Computed values

According to PET-MAD-S 1.6 (machine-learned potential), MgHfPt$_2$Sb$_2$ (magnesium hafnium platinum antimonide) [#122] has a formation energy of -0.92 eV per atom.
At the DFT (r2SCAN) level, the V-Mo compound V$_8$Mo$_3$ [#12] shows a formation energy of -0.09 eV per atom.
According to MS-B86bl, the (110) surface of Zr-Au compound Zr$_3$Au [#123] (slab thickness = 11.3 Å) has a density of states within about 0.2 eV of the Fermi level of 1.166 states/eV per atom.
At the DFT-PBEsol level, a manganese-on-tellurium substitution in tellurium dioxide (TeO$_2$) [#19] (sublattice concentration 1/8) shows a net spin moment of the cell of 2.998 μB and a largest spin moment on one atom of 2.514 μB.
At the DFT (r2SCAN) level, a neutral indium vacancy (site 2 of 2) in ordered In$_{0.6}$Al$_{0.4}$N [#166] (40-atom host supercell, chemical potentials taken from the elemental phases) shows a formation energy of 4.33 eV.
At the DFT (r2SCAN) level, the (010) surface of NbWPd2Si2 [P21/m] (7.4 Å film) shows a work function of 4.54 eV.
At the TM level, a bismuth-on-gold substitution in Au$_2$AgAlTe$_4$ (gold silver aluminum telluride) [#121] (sublattice concentration 1/8) (remark: doubtful: it includes the strain energy of another functional's geometry) shows a substitution energy of -0.29 eV.
At the DFT (r2SCAN) level, the Sc-Pd-Au compound Sc$_2$PdAu [#123] shows a density of states within about 0.4 eV of the Fermi level of 0.689 states/eV per atom.
According to hybrid DFT (HSE06), the delafossite CuScO$_2$(11-20) surface [#166] (slab thickness = 4.8 Å) has a calculated smallest direct gap of 3.397 eV. Experimentally, bulk CuScO2 (3-layer polytype, R-3m) has an optical gap of 3.88 eV (powder, UV-vis absorption spectra).
According to DFT (r2SCAN), NdNi2Sb2 [P4/nmm] has a volume of 19.9 Å³ per atom.
According to DFT (r2SCAN), a gold-on-molybdenum substitution in MAX-phase GaMo$_2$C (sublattice concentration 1/16) has a lattice constant a of 3.050 Å, a lattice constant c of 13.30 Å, a mean distance from the doped site to its 3 nearest neighbours of 2.463 Å and a change in volume per atom of 1.192 %.
At the HISS level, a fluorine-on-oxygen substitution in Sc$_2$Ti$_2$Sn$_2$O (scandium titanium tin oxide) [#139] (sublattice concentration 1/5) (remark: doubtful: the cells may differ in a second way, such as a distortion that only some of them made, so their differences needn't come from the stated change) shows a density of states within about 0.4 eV of the Fermi level of 0.551 states/eV per atom.